{"compound": "SrPt2InSb", "space_group": "P21/m", "method": "r²SCAN", "volume [Å³/atom]": 23}
{"compound": "C20H14F4N4O2", "space_group": "P-1", "method": "r²SCAN+rVV10", "volume [Å³/atom]": 9, "experimental value": "volume = 9.51 Å³/atom (291 K, diffraction)"}
{"compound": "Cs3NbCl8", "space_group": "P63mc", "method": "r²SCAN+rVV10", "volume [Å³/atom]": 32}
{"compound": "AuRhMgSc", "space_group": "F-43m", "method": "r²SCAN", "volume [Å³/atom]": 17}
{"compound": "Au5Pd6Hf", "space_group": "Cmmm", "method": "r²SCAN", "volume [Å³/atom]": 16}
{"compound": "Ag3Mg4Mo6O24", "space_group": "P-1", "method": "r²SCAN", "volume [Å³/atom]": 14}
{"compound": "C20H14Co", "space_group": "P-1", "method": "r²SCAN+rVV10", "volume [Å³/atom]": 9}
{"compound": "C13H10Br2N2O", "space_group": "P21212", "method": "r²SCAN+rVV10", "volume [Å³/atom]": 11}